DFT results

According to PET-MAD-S 1.6 (machine-learned potential), MgSnCd2O4 (space group Pmm2, orthorhombic) (-1.6% biaxial strain in the (001) plane) has an energy relative to the unstrained cell of 2.902 meV/atom and a mean in-plane stress, positive in tension of -1.875 GPa.

In the lab, CdSe (P63mc) shows an electron mass of 0.13 m_e (wurtzite, 300 K). According to DFT (PBEsol), wurtzite CdSe (space group P63mc, hexagonal) has an electron effective mass of 0.05 m_e.

At the rigid-ion Morse (force field) level, Si2GeO6 (space group C222, orthorhombic) (-0.8% biaxial strain in the (001) plane) shows an energy relative to the unstrained cell of 0.782 meV/atom and a mean in-plane stress, positive in tension of -1.057 GPa.

In experiments on InSb (F-43m), the volume is 34.12 Å³/atom (diffraction). At the DFT (PBE) level, InSb shows a volume of 36.5 Å³/atom.

According to DFT (PBEsol), vacancy-ordered double perovskite Cs2TeI6 has a lowest optical phonon at the zone centre (negative if imaginary) of 11.15 cm⁻¹, a mean electronic relative permittivity of 5.978, a long-wavelength refractive index (mean over directions) of 2.445 and a birefringence (extraordinary less ordinary index) of 0.000.

According to HSEsol, a 2D sheet of PbSnF8 has an electron affinity of 7.60 eV.

According to DFT (PBEsol), Pb2CuWO6 (space group I4/m) (+1% uniaxial strain along [001]) has a lattice constant a of 5.320 Å, a lattice constant c of 8.964 Å, a density of 9.919 g/cm³, a mean distance to the nearest neighbour of 2.079 Å, a shortest distance from Cu to its first shell of neighbours of 1.939 Å and a longest distance from Cu to its first shell of neighbours of 1.939 Å.

At the DFT (PBEsol) level, HgCs2Cl4 (space group P21, monoclinic) (-1.6% biaxial strain in the (010) plane) shows an energy relative to the unstrained cell of 1.364 meV/atom and a mean in-plane stress, positive in tension of -0.311 GPa.

At the PBE+D3(BJ) level, VScBr6 (space group P-31m, trigonal) shows a density of 4.096 g/cm³, a mean distance to the nearest neighbour of 2.553 Å, a lattice constant a of 6.535 Å, a lattice constant c of 6.307 Å and a mean distance from the Br site to its 2 nearest neighbours of 2.590 Å.

At the SevenNet-l3i5 (machine-learned potential) level, FeKSe2 (space group C2/c, monoclinic) shows a volume of 27.7 Å³/atom.

Measurements on In0.25Ga0.75N (alloy, wurtzite, P63mc) find a band gap of 2.71 eV (film, spectroscopic ellipsometry). According to PBEsol0, Ga3InN4 (space group Amm2, orthorhombic) has a computed smallest direct gap of 2.392 eV.

According to DFT (r2SCAN), Nb2LiO5 (space group Cmmm, orthorhombic) (+2.25% uniaxial strain along [010]) has a lattice constant a of 4.028 Å, a lattice constant b of 12.56 Å, a lattice constant c of 3.900 Å, a density of 4.590 g/cm³, a mean distance to the nearest neighbour of 2.072 Å and a shortest distance from Li to its first shell of neighbours of 2.776 Å.

At the DFT-LDA level, H4InNF4 (space group I4/mcm, tetragonal) shows a volume of 10.0 Å³/atom.

At the DFT (PBE) level, Rh3Fe2B2C2 (space group P63/mmc, hexagonal) shows a volume of 9.9 Å³/atom.

At the DFT (PBEsol) level, ZnPdPtCo (space group Pmm2, orthorhombic) (+2% biaxial strain in the (100) plane, other dimensions held) shows a density of states at the Fermi level of 0.979 states/eV per atom, a mean Fermi velocity of 2.514 10⁵ m/s, a spin polarisation near the Fermi level of -72.55 % and a largest spin moment on one atom of 1.988 μB.

At the revPBE level, CrCdO2 (space group P21/m, monoclinic) shows a density of states within about 0.2 eV of the Fermi level of 0.312 states/eV per atom, a spin polarisation near the Fermi level of 58.15 % and a largest spin moment on one atom of 2.858 μB.

At the HSEsol level, Pb3MgSnS5 (space group I4mm) (on the lattice of Pb3CdSnS5) shows a computed band gap of 0.75 eV.

At the DFT-LDA level, ZnMg2O3 (space group C2/m, monoclinic) (C2/m order with 44% unlike pairs) shows a computed band gap of 3.09 eV.

At the MACE-MPA-0 (machine-learned potential) level, AlTi (space group R-3m, rhombohedral) shows an energy relative to the P-6m2 structure of 41.68 meV/atom.

At the WC level, Hg4SSe3 (space group P3m1) (+1.2% biaxial strain in the (0001) plane) shows a computed band gap of 0.00 eV.

According to DFT-LDA, Cu2Se (space group Pn-3m, cubic) has an elastic constant C11 of 67.93 GPa, an elastic constant C12 of 68.91 GPa and an elastic constant C44 of -3.12 GPa.

At the DFT (r2SCAN) level, InAgPt2 (space group P4/mmm, tetragonal) (remark: doubtful: it includes the strain energy of another functional's geometry) shows a formation energy of -0.36 eV/atom.

At the DFT (PBEsol) level, Ge5Si11 (space group Pm, monoclinic) (+1% biaxial strain in the (001) plane, other dimensions held) shows a computed smallest direct gap of 0.470 eV.

According to DFT-LDA, HfTi3O8 (space group C222) (-1.2% uniaxial strain along [010]) (remark: doubtful) has a hole mass (harmonic mean over directions) of 2.158 m_e.

At the PW91 level, Ni2Hf3Si3 (space group Cmcm, orthorhombic) shows a computed band gap of 0.00 eV.

At the DFT-LDA level, C14 ScFe2 (space group P63/mmc) (spins ferromagnetic) (remark: doubtful: it includes the strain energy of another functional's geometry) shows a formation energy of -0.33 eV/atom.

According to TPSS, Zn6HgCdS8 (space group P3m1, trigonal) has a hole mass (harmonic mean over directions) of 0.513 m_e.

At the DFT-LDA level, Ni2CoFe (space group Pmm2, orthorhombic) (-0.5% uniaxial strain along [001]) shows a computed band gap of 0.00 eV.

At the GFN1-xTB (tight binding) level, Ti3CN2 (space group P-3m1, trigonal) shows a volume of 9.4 Å³/atom.

At the PBE+D3(BJ) level, MoWS4 (space group C2/m, monoclinic) shows a lattice constant a of 24.84 Å, a lattice constant b of 3.153 Å, a lattice constant c of 5.461 Å, a density of 6.498 g/cm³, a mean distance to the nearest neighbour of 2.402 Å and a β of the conventional cell of 102.7 °.

According to DFT (r2SCAN), Pb2BiNaO6 (space group P4mm, tetragonal) has an electron effective mass of 0.29 m_e.

When SiC (P63mc) is measured, the volume is 10.36 Å³/atom (6-layer polytype, diffraction). According to WC, 6H-SiC (space group P63mc) (started as P63mc) has a volume of 10.5 Å³/atom.